compound & symmetry & system & measured & theory & remark & result \\
\hline
ordered Si$_{0.5}$Ge$_{0.5}$ & P$\bar{6}$m2 & 3 GPa & - & PBEsol on HSE06 bands+SOC & doubtful & electron mobility at 300 K (mean over directions) 231.2 cm²/(V s); electron mobility at 300 K (in the basal plane) 280.7 cm²/(V s); electron mobility at 300 K (along c) 132.3 cm²/(V s); hole mobility at 300 K (mean over directions) 5634 cm²/(V s); hole mobility at 300 K (in the basal plane) 7218 cm²/(V s) \\
Ga$_{3}$PAsSb & Imm2 & - & - & PBEsol on HSE06 bands+SOC & - & electron mobility at 300 K (mean over directions) 6693 cm²/(V s); hole mobility at 300 K (mean over directions) 1265 cm²/(V s) \\
zinc-blende beryllium sulfide & - & +1.5% equibiaxial strain in (110) & - & PBEsol on HSE06 bands+SOC & - & electron mobility at 300 K (mean over directions) 439.3 cm²/(V s); electron mobility at 300 K (in the strained plane, on average) 459.1 cm²/(V s); electron mobility at 300 K (normal to the strained plane) 399.5 cm²/(V s); hole mobility at 300 K (mean over directions) 191.3 cm²/(V s); hole mobility at 300 K (in the strained plane, on average) 104.7 cm²/(V s); hole mobility at 300 K (normal to the strained plane) 364.6 cm²/(V s) \\
Al$_{2}$CS & P$\bar{4}$m2 & 1.5 GPa & - & PBEsol on HSE06 bands+SOC & - & electron mobility at 300 K (mean over directions) 864.7 cm²/(V s); electron mobility at 300 K (in the basal plane) 857.4 cm²/(V s); electron mobility at 300 K (along c) 879.3 cm²/(V s); hole mobility at 300 K (mean over directions) 175.9 cm²/(V s); hole mobility at 300 K (in the basal plane) 118.0 cm²/(V s); hole mobility at 300 K (along c) 291.7 cm²/(V s) \\
orthorhombic SiS2 & Ibam & - & - & PBEsol on HSE06 bands+SOC & - & electron mobility at 300 K (mean over directions) 80.86 cm²/(V s); hole mobility at 300 K (mean over directions) 26.56 cm²/(V s) \\
Al$_{3}$PAs$_{2}$ & P3m1 & - & - & PBEsol on HSE06 bands+SOC & - & electron mobility at 300 K (mean over directions) 494.4 cm²/(V s); electron mobility at 300 K (in the basal plane) 497.6 cm²/(V s); electron mobility at 300 K (along c) 488.1 cm²/(V s); electron mobility at 300 K (in the strained plane, on average) 497.6 cm²/(V s); electron mobility at 300 K (normal to the strained plane) 488.1 cm²/(V s); hole mobility at 300 K (mean over directions) 235.6 cm²/(V s) \\
wurtzite indium phosphide & P6$_{3}$mc & uniaxial strain ∥ [1$\bar{1}$00]: +1% & unstrained InP (F-43m): electron mobility 5400 cm²/(V s) (300 K, handbook's upper value for pure samples); unstrained InP (cubic, F-43m): hole mobility 150 cm²/(V s) (300 K) & PBEsol on HSE06 bands+SOC & - & electron mobility at 300 K (mean over directions) 3675 cm²/(V s); electron mobility at 300 K (along the stress) 3524 cm²/(V s); electron mobility at 300 K (across the stress, on average) 3751 cm²/(V s); hole mobility at 300 K (mean over directions) 193.8 cm²/(V s); hole mobility at 300 K (along the stress) 108.7 cm²/(V s); hole mobility at 300 K (across the stress, on average) 236.3 cm²/(V s) \\
KLi$_{2}$Sb & R3m & - & - & PBEsol on HSE06 bands+SOC & doubtful & electron mobility at 300 K (mean over directions) 149.6 cm²/(V s); electron mobility at 300 K (in the basal plane) 128.4 cm²/(V s); electron mobility at 300 K (along c) 192.0 cm²/(V s); hole mobility at 300 K (mean over directions) 42.84 cm²/(V s); hole mobility at 300 K (in the basal plane) 63.04 cm²/(V s); hole mobility at 300 K (along c) 2.452 cm²/(V s) \\
Ga$_{2}$AlP$_{3}$ & I$\bar{4}$m2 & - & - & PBEsol on HSE06 bands+SOC & - & electron mobility at 300 K (mean over directions) 314.8 cm²/(V s); electron mobility at 300 K (in the basal plane) 301.3 cm²/(V s); electron mobility at 300 K (along c) 341.9 cm²/(V s); hole mobility at 300 K (mean over directions) 180.9 cm²/(V s); hole mobility at 300 K (in the basal plane) 182.4 cm²/(V s); hole mobility at 300 K (along c) 177.8 cm²/(V s) \\
1T-hafnium disulfide & P$\bar{3}$m1 & - & - & PBEsol on HSE06 bands+SOC & - & electron mobility at 300 K (mean over directions) 28.88 cm²/(V s); electron mobility at 300 K (in the basal plane) 37.16 cm²/(V s); electron mobility at 300 K (along c) 12.33 cm²/(V s); electron mobility at 300 K (along the stress) 37.16 cm²/(V s); electron mobility at 300 K (across the stress, on average) 24.74 cm²/(V s); hole mobility at 300 K (mean over directions) 22.22 cm²/(V s) \\
w-boron nitride & - & uniaxial strain ∥ [1$\bar{1}$00]: -1.2% & BN (cubic, F-43m): hole mobility 500 cm²/(V s) (5e+18 carriers per cm³, Hall mobility, p-type); BN (zincblende, F-43m): electron mobility 200 cm²/(V s) (n-type, highest achieved, donor density 6e16 cm-3) & PBEsol on HSE06 bands+SOC & - & electron mobility at 300 K (mean over directions) 2714 cm²/(V s); electron mobility at 300 K (along the stress) 2743 cm²/(V s); electron mobility at 300 K (across the stress, on average) 2699 cm²/(V s); hole mobility at 300 K (mean over directions) 751.4 cm²/(V s); hole mobility at 300 K (along the stress) 1297 cm²/(V s); hole mobility at 300 K (across the stress, on average) 478.7 cm²/(V s) \\
ordered ZnSe$_{0.5}$Te$_{0.5}$ & R3m & +3% equibiaxial strain in (0001) & - & PBEsol on HSE06 bands+SOC & doubtful & electron mobility at 300 K (mean over directions) 629.4 cm²/(V s); electron mobility at 300 K (in the strained plane, on average) 608.6 cm²/(V s); electron mobility at 300 K (normal to the strained plane) 670.9 cm²/(V s); hole mobility at 300 K (mean over directions) 113.3 cm²/(V s); hole mobility at 300 K (in the strained plane, on average) 148.8 cm²/(V s); hole mobility at 300 K (normal to the strained plane) 42.25 cm²/(V s) \\
LiCdP & P6$_{3}$mc & - & - & PBEsol on HSE06 bands+SOC & - & electron mobility at 300 K (mean over directions) 1383 cm²/(V s); electron mobility at 300 K (in the basal plane) 1121 cm²/(V s); electron mobility at 300 K (along c) 1906 cm²/(V s); hole mobility at 300 K (mean over directions) 147.8 cm²/(V s); hole mobility at 300 K (in the basal plane) 63.01 cm²/(V s); hole mobility at 300 K (along c) 317.4 cm²/(V s) \\
MgCdSnS$_{3}$ & P3m1 & - & - & PBEsol on HSE06 bands+SOC & - & electron mobility at 300 K (mean over directions) 133.3 cm²/(V s); electron mobility at 300 K (in the basal plane) 118.9 cm²/(V s); electron mobility at 300 K (along c) 162.3 cm²/(V s); hole mobility at 300 K (mean over directions) 29.20 cm²/(V s); hole mobility at 300 K (in the basal plane) 17.35 cm²/(V s); hole mobility at 300 K (along c) 52.89 cm²/(V s) \\
Ge$_{5}$Si & P3m1 & uniaxial strain ∥ [0001]: +0.8% & - & PBEsol on HSE06 bands+SOC & doubtful & electron mobility at 300 K (mean over directions) 2670 cm²/(V s); electron mobility at 300 K (along the stress) 3425 cm²/(V s); electron mobility at 300 K (across the stress, on average) 2292 cm²/(V s); hole mobility at 300 K (mean over directions) 3461 cm²/(V s); hole mobility at 300 K (along the stress) 1130 cm²/(V s); hole mobility at 300 K (across the stress, on average) 4627 cm²/(V s) \\
beryllium hydride & I$\bar{4}$2d & uniaxial strain ∥ [100]: -3.6% & - & PBEsol on HSE06 bands+SOC & - & electron mobility at 300 K (mean over directions) 209.4 cm²/(V s); electron mobility at 300 K (along the stress) 188.5 cm²/(V s); electron mobility at 300 K (across the stress, on average) 219.8 cm²/(V s); hole mobility at 300 K (mean over directions) 55.13 cm²/(V s); hole mobility at 300 K (along the stress) 51.67 cm²/(V s); hole mobility at 300 K (across the stress, on average) 56.86 cm²/(V s) \\
zinc-blende BeSe & F-43m & +0.8% biaxial strain in the (110) plane & - & PBEsol on HSE06 bands+SOC & - & electron mobility at 300 K (mean over directions) 442.7 cm²/(V s); electron mobility at 300 K (in the strained plane, on average) 462.4 cm²/(V s); electron mobility at 300 K (normal to the strained plane) 403.3 cm²/(V s); hole mobility at 300 K (mean over directions) 254.3 cm²/(V s); hole mobility at 300 K (in the strained plane, on average) 181.8 cm²/(V s); hole mobility at 300 K (normal to the strained plane) 399.5 cm²/(V s) \\
YScIn$_{2}$N$_{4}$ & P2/m & +2.4% equibiaxial strain in (001) & - & PBEsol on HSE06 bands+SOC & doubtful & electron mobility at 300 K (mean over directions) 646.4 cm²/(V s); electron mobility at 300 K (in the strained plane, on average) 659.4 cm²/(V s); electron mobility at 300 K (normal to the strained plane) 620.5 cm²/(V s); hole mobility at 300 K (mean over directions) 86.38 cm²/(V s); hole mobility at 300 K (in the strained plane, on average) 66.40 cm²/(V s); hole mobility at 300 K (normal to the strained plane) 126.3 cm²/(V s) \\
MgZn$_{2}$S$_{3}$ & P3m1 & +0.5% equibiaxial strain in (0001) & - & PBEsol on HSE06 bands+SOC & - & electron mobility at 300 K (mean over directions) 340.3 cm²/(V s); electron mobility at 300 K (in the strained plane, on average) 350.5 cm²/(V s); electron mobility at 300 K (normal to the strained plane) 319.9 cm²/(V s); hole mobility at 300 K (mean over directions) 20.23 cm²/(V s); hole mobility at 300 K (in the strained plane, on average) 25.02 cm²/(V s); hole mobility at 300 K (normal to the strained plane) 10.64 cm²/(V s) \\
ordered Sc$_{0.5}$Al$_{0.5}$N & R$\bar{3}$m & - & - & PBEsol on HSE06 bands+SOC & - & electron mobility at 300 K (mean over directions) 527.5 cm²/(V s); electron mobility at 300 K (in the basal plane) 516.6 cm²/(V s); electron mobility at 300 K (along c) 549.2 cm²/(V s); hole mobility at 300 K (mean over directions) 350.9 cm²/(V s); hole mobility at 300 K (in the basal plane) 197.2 cm²/(V s); hole mobility at 300 K (along c) 658.4 cm²/(V s) \\
AlB$_{2}$N$_{2}$P & I$\bar{4}$m2 & uniaxial strain ∥ [001]: -1.5% & - & PBEsol on HSE06 bands+SOC & - & electron mobility at 300 K (mean over directions) 398.2 cm²/(V s); electron mobility at 300 K (along the stress) 153.2 cm²/(V s); electron mobility at 300 K (across the stress, on average) 520.8 cm²/(V s); hole mobility at 300 K (mean over directions) 151.6 cm²/(V s); hole mobility at 300 K (along the stress) 85.50 cm²/(V s); hole mobility at 300 K (across the stress, on average) 184.6 cm²/(V s) \\
magnesium telluride & R$\bar{3}$m & -0.5% equibiaxial strain in (0001) & - & PBEsol on HSE06 bands+SOC & - & electron mobility at 300 K (mean over directions) 109.5 cm²/(V s); electron mobility at 300 K (in the strained plane, on average) 127.2 cm²/(V s); electron mobility at 300 K (normal to the strained plane) 74.09 cm²/(V s); hole mobility at 300 K (mean over directions) 73.61 cm²/(V s); hole mobility at 300 K (in the strained plane, on average) 39.85 cm²/(V s); hole mobility at 300 K (normal to the strained plane) 141.1 cm²/(V s) \\
NaCaAs & F$\bar{4}$3m & - & - & PBEsol on HSE06 bands+SOC & - & electron mobility at 300 K (mean over directions) 296.5 cm²/(V s) \\
Sr$_{2}$AuP & R$\bar{3}$m & - & - & PBEsol on HSE06 bands+SOC & doubtful & electron mobility at 300 K (mean over directions) 220.7 cm²/(V s); electron mobility at 300 K (in the basal plane) 204.7 cm²/(V s); electron mobility at 300 K (along c) 252.7 cm²/(V s) \\
3C-aluminum nitride & - & +1% equibiaxial strain in (001) & unstrained AlN (P63mc): electron mobility 426 cm²/(V s), hole mobility 14 cm²/(V s) (298 K) & PBEsol on HSE06 bands+SOC & - & electron mobility at 300 K (mean over directions) 760.9 cm²/(V s); electron mobility at 300 K (in the strained plane, on average) 846.8 cm²/(V s); electron mobility at 300 K (normal to the strained plane) 589.1 cm²/(V s); hole mobility at 300 K (mean over directions) 35.06 cm²/(V s); hole mobility at 300 K (in the strained plane, on average) 32.45 cm²/(V s); hole mobility at 300 K (normal to the strained plane) 40.27 cm²/(V s) \\
TiIrZnAl & F$\bar{4}$3m & uniaxial strain ∥ [111]: -1% & - & PBEsol on HSE06 bands+SOC & - & electron mobility at 300 K (mean over directions) 33.02 cm²/(V s); electron mobility at 300 K (along the stress) 33.27 cm²/(V s); electron mobility at 300 K (across the stress, on average) 32.89 cm²/(V s); hole mobility at 300 K (mean over directions) 96.90 cm²/(V s); hole mobility at 300 K (along the stress) 102.0 cm²/(V s); hole mobility at 300 K (across the stress, on average) 94.34 cm²/(V s) \\
AlBP2 & R3m & at 6 GPa & - & PBEsol on HSE06 bands+SOC & doubtful & electron mobility at 300 K (mean over directions) 556.6 cm²/(V s); electron mobility at 300 K (in the basal plane) 465.7 cm²/(V s); electron mobility at 300 K (along c) 738.6 cm²/(V s); hole mobility at 300 K (mean over directions) 346.5 cm²/(V s); hole mobility at 300 K (in the basal plane) 464.3 cm²/(V s); hole mobility at 300 K (along c) 110.7 cm²/(V s) \\
MgZnSe2 & P3m1 & - & - & PBEsol on HSE06 bands+SOC & - & electron mobility at 300 K (mean over directions) 437.1 cm²/(V s); electron mobility at 300 K (in the basal plane) 456.5 cm²/(V s); electron mobility at 300 K (along c) 398.4 cm²/(V s); hole mobility at 300 K (mean over directions) 32.14 cm²/(V s); hole mobility at 300 K (in the basal plane) 38.86 cm²/(V s); hole mobility at 300 K (along c) 18.71 cm²/(V s) \\
Al$_{3}$AsSb$_{2}$ & P3m1 & 1 GPa & - & PBEsol on HSE06 bands+SOC & - & electron mobility at 300 K (mean over directions) 2548 cm²/(V s); electron mobility at 300 K (in the basal plane) 2815 cm²/(V s); electron mobility at 300 K (along c) 2013 cm²/(V s); hole mobility at 300 K (mean over directions) 790.6 cm²/(V s); hole mobility at 300 K (in the basal plane) 1092 cm²/(V s); hole mobility at 300 K (along c) 187.4 cm²/(V s) \\
trigonal selenium & - & sheared by +3.38% between the [0001] and [1$\bar{1}$00] axes & Se (trigonal, P3121): hole mobility 0.15 cm²/(V s) (single crystal, 1e+14 carriers per cm³, 298 K, Hall mobility, approximate, thermally activated mobility, not lattice-limited, Hall effect and conductivity); unstrained Se (P3121): electron mobility 2 cm²/(V s) (293 K) & PBEsol on HSE06 bands+SOC & - & electron mobility at 300 K (mean over directions) 302.8 cm²/(V s); hole mobility at 300 K (mean over directions) 98.08 cm²/(V s) \\
tungsten ditelluride & R3m & - & - & PBEsol on HSE06 bands+SOC & - & electron mobility at 300 K (mean over directions) 195.4 cm²/(V s); electron mobility at 300 K (in the basal plane) 210.3 cm²/(V s); electron mobility at 300 K (along c) 165.4 cm²/(V s); hole mobility at 300 K (mean over directions) 530.1 cm²/(V s); hole mobility at 300 K (in the basal plane) 793.2 cm²/(V s); hole mobility at 300 K (along c) 3.969 cm²/(V s) \\
chalcopyrite-type zinc germanium phosphide & - & - & hole mobility 20 cm²/(V s) (chalcopyrite), hole mobility 20 cm²/(V s) (295 K) & PBEsol on HSE06 bands+SOC & - & electron mobility at 300 K (mean over directions) 382.8 cm²/(V s); electron mobility at 300 K (in the basal plane) 330.0 cm²/(V s); electron mobility at 300 K (along c) 488.5 cm²/(V s); hole mobility at 300 K (mean over directions) 450.9 cm²/(V s); hole mobility at 300 K (in the basal plane) 420.1 cm²/(V s); hole mobility at 300 K (along c) 512.6 cm²/(V s) \\